{"compound": "Au7Li", "space_group": "#139", "system": "lattice parameters set to Au7Cu values", "method": "BEEF-vdW", "remark": "doubtful", "electronic DOS in a window of about ±0.2 eV centered on the Fermi energy [states/eV per atom]": 0.277}
{"compound": "Sr4Zr4O11", "space_group": "#38", "method": "GGA-PBEsol", "median energy of optical excitations [eV]": 4.352}
{"compound": "hexagonal Co3N", "system": "moments aligned ferromagnetically", "method": "GGA-PBEsol", "enthalpy of formation [eV/atom]": -0.1}
{"compound": "Pd3Ga", "space_group": "#221", "method": "LAK", "electronic DOS in a window of about ±0.2 eV centered on the Fermi energy [states/eV per atom]": 0.857, "Fermi-surface average of vF [10⁵ m/s]": 3.359}
{"compound": "SiC", "space_group": "#156", "method": "r²SCAN", "remark": "without LO-TO splitting", "ω_max(Γ) [cm⁻¹]": 944, "measured": "SiC (3-layer polytype, F-43m): highest zone-centre phonon 795 cm⁻¹ (Raman)"}
{"compound": "NaGaGeO4", "space_group": "I-4", "method": "HSE", "computed minimum direct band gap [eV]": 5.248, "harmonic mean of the directional hole effective masses [m₀]": 2.456}
{"compound": "Na8Mo2N4SO3", "space_group": "#1", "system": "P = 2.5 GPa", "method": "r²SCAN", "longest O bond length in the first coordination shell [Å]": 1.890, "ΔV/V0 [%]": -4.955}
{"compound": "C12H4F4Br2O2", "space_group": "P-1", "method": "optPBE-vdW", "enthalpy of formation [eV/atom]": -0.4}